First-principles data

We ran r2SCAN0 on BSi2As (I-42d) and found that its calculated smallest direct gap is 1.396 eV.
When HgSb<sub>2</sub>Se<sub>2</sub>Cl<sub>2</sub> (C2/m, #12) is calculated with GW (G0W0@PBE), the calculated E<sub>gap</sub> is 1.49 eV.
When PtRh (P-6m2, #187) is calculated with mBEEF, the cell volume per atom is 14.1 Å³/atom.
When CaLa<sub>2</sub>ZrO<sub>6</sub> (R3, #146) is calculated with MACE-MPA-0+D3(BJ) (machine-learned potential), the bulk elastic modulus is 110 GPa.
We ran DFT (PBEsol) on Hf2Rh2AsP (P-4m2) and found that its directionally averaged hole effective mass (harmonic mean) is 0.293 mₑ, its arithmetic mean of the Voigt and Reuss shear moduli is 60.06 GPa, its isotropic Young's modulus in the Voigt–Reuss–Hill (VRH) scheme is 161.5 GPa, its single-crystal elastic constant C11 is 263.1 GPa and its single-crystal elastic constant C12 is 112.0 GPa.
We ran DFT (PBEsol) on Ti2CSb (P63/mmc) and found that its bulk elastic modulus is 151 GPa.
When CoIr<sub>3</sub>Sb<sub>4</sub>Te<sub>4</sub> (R3, #146) (-2.4% (0001) biaxial strain) is calculated with SCAN+rVV10, the cell volume per atom is 20.4 Å³/atom.
When MnFeB<sub>2</sub> (Amm2, #38) (+4.5% (001) biaxial strain) is calculated with DFT-LDA, the net magnetization is 0.83 μ_B/atom. Experimentally, unstrained MnFeB2 (alloy, Pnma) has a saturation moment per atom of 0.6816 μB (magnetometry).
We ran r2SCAN meta-GGA on Cs<sub>2</sub>Rb<sub>2</sub>NaAg<sub>3</sub>S<sub>4</sub> (Fmm2, #42) (fixed Cs<sub>2</sub>Rb<sub>2</sub>K<sub>3</sub>NaS<sub>4</sub> cell) and found that its mean nearest-neighbor separation is 2.995 Å and its average first-shell bond length around the Ag site is 3.080 Å.
When V4WC4 (I4/m) is calculated with revTPSS (remark: doubtful: it includes the strain energy of another functional's geometry), the ΔE<sub>f</sub> is -0.52 eV per atom.
When ZnTiN<sub>2</sub> (zinc titanium nitride) (I-42d, #122) is calculated with DFT (PBEsol), the ΔE<sub>f</sub> is -0.96 eV per atom.
When LaZn<sub>3</sub>Ga (I4mm, #107) is calculated with r2SCAN meta-GGA, the c-axis resistivity–mean free path product is 13.14 10⁻¹⁶ Ω m².